First-principles data

Formula & Space group & Case & Method & Result & measured \\
\hline
mimetite (Pb₅(AsO₄)₃Cl) & - & - & DFT-HSE06 & calculated energy band gap 4.26 eV & - \\
monoclinic KCr₅S₈ & C2/m & - & DFT-r2SCAN & ρ 3.55 g/cm3; ΔE vs. competing phases -13 meV/atom; cohesive energy of the solid 4.14 eV/atom & - \\
hexagonal NiTa₃S₆ & P6₃22 & - & DFT-r2SCAN & net spin moment 0.00 Bohr magnetons per atom & - \\
CaLaW4Si4C2 & P4/mmm & - & DFT-r2SCAN & E_form -0.34 eV/atom & - \\
hexagonal LaNi₃B₂ & P6/mmm & - & DFT-r2SCAN & net spin moment 0.00 Bohr magnetons per atom & - \\
tetragonal Cs₂AgCuF₆ & P4₂/mnm & - & DFT-r2SCAN & largest altermagnetic band splitting 0.37 eV; mean altermagnetic band splitting 0.066 eV; E(lowest non-altermagnetic order) − E(lowest altermagnetic order) 8.4 meV per magnetic atom & - \\
trigonal BeSiN₂ (beryllium silicon nitride) & P3m1 & - & DFT-PBE & atomic volume 7.6 Å^3/atom & BeSiN2 (Pna21): volume = 8.36 Å³/atom (diffraction) \\
rhombohedral Ag₃F & R3̄m & spin polarization neglected & DFT-r2SCAN & calculated energy band gap 0.00 eV & - \\